Computed values

- SrAl2O4 [P21], interstitial O, in the growth that favours it most: r2SCAN with HSE06 band edges formation energy for E_F in the middle of the band gap 2.20 eV
- Ga2Y4O9 [No. 14], silicon incorporated on the gallium sublattice, 4e site at (0.45, 0.17, 0.12), most favorable growth conditions for the defect: r2SCAN with HSE06 band edges ΔE_f(q = +1) with the Fermi energy at the VBM -3.71 eV
- Nb4SnC2P [P-6m2], (10-10) surface, ending in Sn (out of Nb2Sn) over 2 Nb (out of Nb2P) and 2 C: r2SCAN E_vac − E_F 3.8 eV
- HfTl2Se3 [No. 11], (1 0 0) surface, outermost layer Tl, subsurface Se: r2SCAN+rVV10 direction-averaged surface stress (tensile positive) 0.3 N/m
- Ti4BaO9 [No. 59], chlorine incorporated on the oxygen sublattice, Wyck. 4e, frac. coords [0.25, 0.6, 0.94]: DD-RSH-CAM (remark: further charges may be stable) transition level ε(+/0) measured from the VBM 4.02 eV, transition level ε(+/0) measured down from the CBM 1.66 eV
- VTa5C6 [No. 12]: r2SCAN mean atomic volume 11 Å^3/atom
- Nb2CaO4 [No. 57], neutral calcium vacancy defect, Ca-rich regime: r2SCAN formation energy before geometry optimization 4.96 eV, Δμ_tot 0.0 Bohr magnetons
- wurtzite CdS [No. 186], (10-10) surface, outermost layer CdS, subsurface CdS, from the bulk band edges: HSE06 ionisation energy 6.7 eV [observed: CdS (P63mc): ionisation energy 7.26 eV (photoemission)]
- SnTl4S3 [No. 130]: r2SCAN+rVV10 formation energy -0.4 eV/atom
- NpHIBr [No. 160]: r2SCAN+rVV10 exfoliation energy (E_exf) 14.2 meV Å⁻², E_exf per atom 50 meV atom⁻¹, electrostatic potential step across the monolayer 0.26 eV
- Cs2MnSnTe4 [Fddd], (001) surface, ending in Cs over 2 Te, from the bulk band edges: r2SCAN+rVV10 ionisation energy 4.6 eV
- cavoite (V3CaO7), neutral oxygen vacancy defect, O-rich chemical potential, lattice site 4c, frac. coords. [0.44, 0.25, 0.69]: r2SCAN+U defect formation energy 4.5 eV